Computed values

InAlP2 in Pmc21, (010) slab, t_film = 13.8 Å
functional: HSE03
theoretical smallest direct gap: 2.319 eV
experiment: Al0.5In0.5P (alloy, F-43m): smallest direct gap 2.69 eV (film, 5 K)

monoclinic ZnWO4
functional: PBE
lattice constant a: 4.738 Å
lattice constant b: 5.819 Å
lattice constant c: 4.979 Å
density: 7.579 g/cm³
mean distance to the nearest neighbour: 1.893 Å
β of the conventional cell: 90.88 °
experiment: a = 4.699, b = 5.729, c = 4.937 Å (single crystal, 293 K, single-crystal X-ray diffraction, on the paper's own axes), density 7.87 g/cm³

Mn2CuAl in Pmmm, (110) surface, 4.3 Å film
functional: PBEsol
density of states within about 0.2 eV of the Fermi level: 0.906 states/eV per atom
spin polarisation near the Fermi level: -52.00 %
largest spin moment on one atom: 3.210 μB

Hf2N2S in P63/mmc, (11-20) slab, t_film = 5.3 Å
functional: SevenNet-l3i5 (machine-learned potential)
surface energy: 1.13 J/m²

La3Sc in Imm2, (100) surface, 9.0 Å film
functional: PBEsol
mean distance to the nearest neighbour: 3.373 Å
distance between the film's outermost nuclei: 7.234 Å
shortest distance between two atoms: 3.285 Å

ZrNb2CN2 in I4/mmm, (001) surface, 13.3 Å film
functional: PBEsol
mean distance to the nearest neighbour: 2.161 Å
distance between the film's outermost nuclei: 11.25 Å
shortest distance between two atoms: 2.029 Å

NbVO5 in P1, v_O (q = 0) defect (next to 1 Nb and 2 V), 28-site supercell
functional: revPBE
theoretical widest gap near the Fermi level: 1.487 eV
theoretical gap between filled and empty levels: 0.080 eV

Mo2SSe2Te in P3m1, substitutional vanadium on the Mo site (next to 3 S and 3 Se), 25% V doping
functional: PBE+D3(BJ)
remark: doubtful: the moment doesn't fit the electron count, so bands are partly filled on this k-mesh
net spin moment of the cell: 0.752 μB
largest spin moment on one atom: 0.724 μB

HfTiO4 in P-421m
functional: SevenNet-l3i5 (machine-learned potential)
volume: 11.7 Å³ per atom

InGaAlSbAs2 in Pm
functional: PET-OMat-S+D3(BJ) (machine-learned potential)
volume: 26.7 Å³ per atom

FeCl3, two-dimensional structure
functional: PBE
remark: not the ground state
electron affinity: 6.78 eV

Nb3AlC2 in P63/mmc, neutral Al vacancy, 48-atom cell
functional: r²SCAN+D3(BJ)
density of states within about 0.4 eV of the Fermi level: 0.329 states/eV per atom

MgZnO2 in C2/m, (010) slab, t_film = 4.6 Å
functional: rigid-ion Morse (force field)
surface energy: 2.02 J/m²

Ag6InSn in P4/mmm
functional: PBE
density of states within about 0.4 eV of the Fermi level: 0.280 states/eV per atom

Ta2Si in I4/mcm, (101) slab, t_film = 9.7 Å
functional: r²SCAN
theoretical band gap: 0.00 eV
experiment: bulk Ta2Si (I4/mcm): band gap 0 eV (metallic, no gap)

HfTiZrSe4Te2 in Cm
functional: LDA
remark: doubtful: it includes the strain energy of another functional's geometry
energy of mixing from Hf2ZrSe4Te2 and Ti2ZrSe4Te2 in the C2/m structure: 5.925 meV/atom

InGaSb2 in P3m1, (11-20) surface, 4.5 Å film
functional: PBEsol
electron affinity: 3.82 eV

Ca2InN in Cmcm, (001) surface, 12.5 Å film
functional: PET-OMat-S (machine-learned potential)
surface energy: 0.53 J/m²

GaPO4 in I-4, (100) surface, 9.9 Å film
functional: r²SCAN
remark: doubtful: it includes the strain energy of another functional's geometry
surface energy: 1.03 J/m²

BiCuSeO in P4/nmm, (100) slab, t_film = 5.9 Å
functional: PBEsol+D3
theoretical band gap: 0.00 eV
experiment: BiCuSeO (P4/nmm): optical gap 0.8 eV (at room temperature, by diffuse reflectance, on a powder)

HfTaTe4 in P2/m, two-dimensional structure, 1L
functional: PBE+D3(BJ)
work function: 4.41 eV

Y2In in P63/mmc, (11-20) surface, 5.3 Å film
functional: PBEsol
surface energy: 1.02 J/m²

HfTi2ZrS8 in P2/m
functional: LDA
volume: 19.1 Å³ per atom

Si5C3 in P-43m, V_C (q = 0) defect, supercell of 32 atoms, under carbon-rich conditions
functional: PET-OMat-S (machine-learned potential)
defect formation energy: -0.20 eV